{"formula": "SrTiPt2Ga", "sg": "I-4m2", "case": "-0.5% biaxial strain in the (001) plane", "xc": "HSE06", "volume [Å³/atom]": 20}
{"formula": "ScCo2Si2", "sg": "I4/mmm", "xc": "SCAN", "volume [Å³/atom]": 13}
{"formula": "ReAlPb", "sg": "P4/nmm, #129", "xc": "r²SCAN", "volume [Å³/atom]": 19}
{"formula": "Mg3Cu3In", "sg": "R-3m, #166", "xc": "PBEsol", "volume [Å³/atom]": 17}
{"formula": "ZrAgCu4", "sg": "F-43m", "xc": "OFR2", "volume [Å³/atom]": 14}
{"formula": "ordered Hg0.75Zn0.25S0.5Te0.5", "sg": "Pmm2, #25", "xc": "PET-MAD-S 1.6 (machine-learned potential)", "volume [Å³/atom]": 29}
{"formula": "β-AuSe", "sg": "C2/m, #12", "case": "uniaxial [001] strain of +1.5%", "xc": "rVV10", "volume [Å³/atom]": 24, "expt.": "unstrained AuSe (C2/m): volume = 23.02 Å³/atom (diffraction)"}
{"formula": "TaHfMoP3", "sg": "R3, #146", "xc": "PET-OMAD-S (machine-learned potential)", "volume [Å³/atom]": 16}